We ran r2SCAN on a triclinic Co3IrGe6Te2(001) slab in P1 and found that its surface energy is 0.67 J/m2. When monoclinic In7As5Te3 in Cc is calculated with the study of doping limits (r²SCAN+rVV10, against HSE06's band edges), the p-type doping limit above the valence-band top is -0.06 eV and the n-type doping limit below the conduction-band bottom is -0.41 eV. When Ba2CaH6 in Cmce is calculated with an estimate of Ce³⁺'s light (r²SCAN+U ΔSCF and a learned potential's force constants, scaled to measurement), the estimated energy of Ce³⁺'s 5d-4f emission is 1.51 eV. When tetragonal ScTi2W2NiCu3 in I4mm is calculated with r2SCAN, the net magnetic moment is 0.00 μB/atom. When trigonal ScCuSb in P3m1 (compare: mixture) is calculated with LDA against the same mixture relaxed again, the energy in LDA above the mixture of its competing phases is 30 meV per atom. When Sr9B8O7N12 in Pm is calculated with r²SCAN+rVV10, the density is 3.90 g/cm³, the energy above competing phases is 139 meV/atom and the cohesive energy is 5.83 eV/atom. We ran HSE06 (on a learned potential's structures, which DFT didn't relax again where its forces were small, with any size correction from that potential's own relaxations, and in HSE06's lattice) on orthorhombic Mg3(AsO4)2 in Cmce (ion: Cu, by: interstitial, directions: 1) and found that its migration barrier for interstitial Cu along the easiest path, by HSE06 is 1.09 eV. When monoclinic Cs3SnTe3 in C2/c is calculated with HSEsol, the volume is 45.7 Å³/atom. Experiment gives Cs3SnTe3 (C2/c) a volume of 45.48 Å³/atom (223 K, diffraction). When orthorhombic CuNi2Se6 in Pbca is calculated with r2SCAN, the largest atomic moment is 1.16 μB, the magnetisation is 0.00 T, the size of the spin polarisation at Fermi level is 0.00 % and the lead of parallel spins over the best other order is -57 meV per magnetic atom. When luzonite Cu3AsS4 is calculated with HSE06, the calculated least direct gap is 0.87 eV and the calculated band gap with spin-orbit coupling is 0.72 eV. In the lab, it shows a band gap of 1.2 eV. When tetragonal V3W2Bi2 in I4/mmm is calculated with r2SCAN, the density is 11.64 g/cm³, the energy above competing phases is 89 meV/atom, the cohesive energy is 4.90 eV/atom and the states at Fermi level is 0.49 per eV per atom. When orthorhombic Mn2NbGa in Cmcm is calculated with r2SCAN, the calculated band gap is 0.00 eV. When Sc6ReN8 in Fm-3m is calculated with r2SCAN, the density is 5.37 g/cm³, the energy above competing phases is 83 meV/atom, the cohesive energy is 6.34 eV/atom and the states at Fermi level is 0.24 per eV per atom. We ran an optimally tuned hybrid (PBE-based, with a spin-orbit correction) on HgCdSi2As4 in I-4 and found that its calculated excess of the least direct gap over the band gap, by the optimally tuned hybrid is 0.00 eV. We ran r2SCAN on ZnBeS2 in P41212 and found that its calculated band gap is 3.90 eV. We ran r²SCAN+rVV10 on a neutral missing Se atom (VSe) in orthorhombic BaSc2Se4 in Pnma and found that its change of the net moment by a vacancy is 1.08 μB. We ran PBEsol on tetragonal LaFe2P2 in I4/mmm and found that its volume is 15.3 Å³/atom. We ran G0W0 with spin-orbit coupling on rhombohedral Sb8O9 in R3m and found that its calculated band gap is 3.00 eV. We ran r²SCAN+rVV10 on triclinic Na8(O2)(OH)6 in P-1 and found that its formation energy is -1.40 eV/atom. When monoclinic LiAg3Mg4Zn4Al4O16 in C2/m is calculated with HSE06, the calculated band gap with spin-orbit coupling is 3.08 eV. When hexagonal CsSc2AsSe2 in P63/mmc is calculated with HSE06, the calculated band gap is 0.84 eV. We ran r2SCAN on tetragonal LaAu2Si2 in I4/mmm and found that its volume is 19.6 Å³/atom. Measurements on it find a volume of 19.15 Å³/atom (diffraction). We ran r²SCAN+rVV10 on rhombohedral Y2SiS in R-3m and found that its calculated band gap is 0.00 eV. We ran HSE06 on triclinic K(HNO3)2(NO3) in P1 and found that its calculated band gap is 4.80 eV. We ran r²SCAN+rVV10 on a cubic Rb8PdI6(211) slab in Pm-3m and found that its surface energy is 0.21 J/m2. When a rhombohedral Mg2TiGeO6(10-14) slab in R3 is calculated with r2SCAN, the surface energy is 1.24 J/m2. When BaNd2CuO5 in P4/mbm is calculated with r2SCAN (remark: 4f moments left out; the magnetic order is undecided), the net magnetic moment is 0.11 μB/atom. When EuHf6WO16 in P1 is calculated with HSE06, the calculated band gap is 0.38 eV. We ran HSE06 on triclinic CsK3Sn2Cl8 in P1 and found that its calculated band gap is 4.80 eV. We ran r2SCAN on rhombohedral DyOCl in R-3m and found that its density is 5.97 g/cm³ and its energy above competing phases is -109 meV/atom. When a tetragonal Cu3AsSe4(102) slab in I-42m is calculated with the study of adsorption in BEEF-vdW (on RPBE's structures), the spread of the adsorption energy of H over BEEF-vdW's ensemble is 0.10 eV, the spread of the adsorption energy of CO over BEEF-vdW's ensemble is 0.15 eV and the spread of the adsorption energy of H less that of CO over BEEF-vdW's ensemble is 0.18 eV. When an orthorhombic ScGaO3(102) slab in Pnma (against: SiC) is calculated with band alignment (HSE06, as a correction to r²SCAN) (remark: about 0.6 eV less on a face of like energy), the barrier for holes from cubic SiC by HSE06 is 1.96 eV and the limiting barrier from cubic SiC by HSE06 at the most stable face is 1.96 eV.